First-principles data

| crystal | space group | lab value | theory | V/N [Å³/atom] |
|---|---|---|---|---|
| post-perovskite sodium zinc fluoride | - | NaZnF3 (Pnma): volume 11.72 Å³/atom (293 K, diffraction) | r2SCAN | 11.3 |
| Sr2PdAg3Sn4 | No. 115 | - | r2SCAN | 25.0 |